Simulation summary

Calculations on Cs$_3$RbWSeO$_6$ (space group P3) with PET-OMat-S+D3(BJ) (machine-learned potential) yield a bulk modulus of 21 GPa.

In experiments on In0.5Ga1.5O3 (alloy, monoclinic beta-Ga2O3 type (dominant), C2/m), the band gap is 4.55 eV (film). Calculations on P substituting for O (site 6 of 6) in InGa3O6 (space group Cm) (1 in 18) with HSE06@PBE yield a computed widest gap near the Fermi level of 1.849 eV, a computed gap between filled and empty levels of 1.849 eV, a net spin moment of the cell of 1 μB and a largest spin moment on one atom of 0.289 μB.

Calculations on the (001) WMo$_2$ surface (space group Fmmm) (20.0 Å thick) with optB88-vdW yield a work function of 4.80 eV.

Calculations on a substitutional copper impurity at the zinc site in Zn$_2$GaAl$_3$O$_8$ (space group R-3m) (sublattice concentration 1/4) with SCAN yield a net spin moment of the cell of 1 μB and a largest spin moment on one atom of 0.686 μB.

Calculations on the (010) surface of Ni2GeSi (space group P21/m) (8.5 Å film) with PBE yield a computed band gap of 0.00 eV.

With PBE, we obtain for a substitutional phosphorus impurity at the oxygen site (site 2 of 6) in MgZn$_5$O$_6$ (space group P3m1) (sublattice concentration 1/18) a net spin moment of the cell of 0.998 μB and a largest spin moment on one atom of 0.254 μB.

Calculations on Al2TaNbO8 (space group Cm) with HSE06@PBE yield a computed band gap of 4.99 eV.

Calculations on the (100) Ge$_2$Si surface (space group I-4m2) (d$_{slab}$ = 8.0 Å, hydrogen termination) with PBE yield an electron affinity of 3.34 eV.